LiCuSi in P-3m1 by r2SCAN => D_calc 4.20 g/cm^3, E_compound − E_competing phases 134 meV atom⁻¹, cohesive energy 3.47 eV/atom, electronic density of states at the Fermi level N(EF) 0.23 per eV per atom
RbHClF in Cm by r2SCAN => volume 25.1 Å³/atom
NaSnTeI in Pmm2 by r2SCAN+rVV10 => volume 32.7 Å³/atom
Ga2GeS5 in Imm2, temperature: 300 by Boltzmann equation in r2SCAN => directionally averaged lattice thermal conductivity κL at 300 K from the r2SCAN phonon BTE 11.64 W/m-K
selenium (Se) in P-3m1 by r2SCAN+D4 => volume 24.1 Å³/atom; vs experiment: Se (P21/c): volume = 28.47 Å³/atom (173 K, diffraction)
HfGe2Te5 in Cmcm by r2SCAN+rVV10 => volume 30.2 Å³/atom
Cd3In in Pm-3m by r2SCAN+rVV10 => calculated E_gap 0.00 eV
Li2SO4·H2O in P1 by PBEsol => calculated E_gap 5.79 eV